{"compound": "Sr₅Nb₄O₁₅", "space_group": "P3̄c1", "method": "r²SCANh", "remark": "of the electrons alone, at long wavelengths", "refractive index n": 2.07, "birefringence Δn": 0.129}
{"compound": "wolframite-type manganese molybdate", "space_group": "P2/c", "method": "BLYP", "remark": "of the electrons alone, at long wavelengths", "refractive index n": 3.44, "birefringence Δn": 0.821, "observed": "MnMoO4 (C2/m): refractive index = 2.11 (mean index, strongly birefringent)"}
{"compound": "rock salt barium oxide", "system": "geometry optimized with r2SCAN", "method": "r²SCAN with independent particles and HSE06's gap, at long wavelengths", "refractive index n": 1.92, "birefringence Δn": 0.000, "observed": "refractive index = 1.98 (rock-salt, at 589 nm)"}
{"compound": "NH6AsO4", "space_group": "I-42d", "system": "on the r2SCAN+rVV10 structure", "method": "r2SCAN", "remark": "of the electrons alone, at long wavelengths", "refractive index n": 1.58, "birefringence Δn": 0.0909, "observed": "refractive index = 1.5777 (at 589 nm, in the basal plane)"}
{"compound": "nickel tantalate (NiTa₂O₆)", "space_group": "P4₂/mnm", "method": "PBEsol+U", "remark": "of the electrons alone, at long wavelengths, on the crystal relaxed again in that, with a U of 6.2 eV on Ni", "refractive index n": 2.38, "birefringence Δn": 0.113}
{"compound": "2H-tin disulfide", "system": "structure from r2SCAN with the rVV10 vdW correction", "method": "HSE06", "remark": "on the structure from r²SCAN+rVV10, of the electrons alone, at long wavelengths", "refractive index n": 2.54, "birefringence Δn": 0.491, "observed": "refractive index = 2.72 (CdI2 type, single crystal, at 2100 nm, in the basal plane, 300 K, reflectivity), size of the birefringence = 0.69 (CdI2 type, single crystal, at 690 nm)"}
{"compound": "zinc telluride (ZnTe)", "space_group": "F4̄3m", "system": "structure from r2SCAN with the rVV10 vdW correction", "method": "r²SCAN+rVV10 with independent particles and HSE06's gap, at long wavelengths", "refractive index n": 2.73, "birefringence Δn": 0.000, "observed": "refractive index = 2.8 (zincblende, at 1030 nm)"}
{"compound": "spinel sodium tungstate", "method": "BLYP", "remark": "of the electrons alone, at long wavelengths", "refractive index n": 1.66, "birefringence Δn": 0.000, "observed": "refractive index = 1.679 (powder, at 589 nm, grain immersion)"}
{"compound": "tetragonal potassium azide", "space_group": "I4/mcm", "system": "geometry optimized with r2SCAN", "method": "r²SCAN with independent particles and r²SCAN's gap, at long wavelengths", "refractive index n": 1.79, "birefringence Δn": 0.466, "observed": "size of the birefringence = 0.14 (at 589 nm, approximate value)"}
{"compound": "zinc aluminate spinel", "method": "r²SCAN+D3", "remark": "of the electrons alone, at long wavelengths", "refractive index n": 1.79, "birefringence Δn": 0.000, "observed": "refractive index = 1.805 (spinel, at 589 nm, artificial)"}
{"compound": "Zn2Te3O8", "space_group": "C2/c", "method": "r²SCAN+D3", "remark": "of the electrons alone, at long wavelengths", "refractive index n": 2.03, "birefringence Δn": 0.247}
{"compound": "triclinic thallium antimony sulfide", "method": "revPBE+D3", "remark": "D3 may have made this false; of the electrons alone, at long wavelengths", "refractive index n": 3.06, "birefringence Δn": 0.598}
{"compound": "lithium tetraborate (Li₂B₄O₇)", "space_group": "I4₁cd", "method": "revPBE", "remark": "of the electrons alone, at long wavelengths", "refractive index n": 1.57, "birefringence Δn": 0.0551, "observed": "refractive index = 1.5892 (single crystal, at 1529.58 nm, in the basal plane, 298 K), size of the birefringence = 0.055 (at 1014 nm)"}
{"compound": "BeTe", "space_group": "F-43m", "system": "on the r2SCAN structure", "method": "HSE06", "remark": "on the structure from r²SCAN, of the electrons alone, at long wavelengths", "refractive index n": 2.60, "birefringence Δn": 0.000, "observed": "refractive index = 2.65 (at 589 nm)"}
{"compound": "wolframite-type magnesium molybdate", "method": "PBE", "remark": "of the electrons alone, at long wavelengths", "refractive index n": 2.18, "birefringence Δn": 0.280, "observed": "MgMoO4 (C2/m): refractive index = 1.82 (powder, at 589 nm, least principal value, grain immersion in white light)"}
{"compound": "calcium pyrotantalate (Ca₂Ta₂O₇)", "space_group": "C2", "method": "revPBE+D3", "remark": "of the electrons alone, at long wavelengths", "refractive index n": 2.15, "birefringence Δn": 0.0157}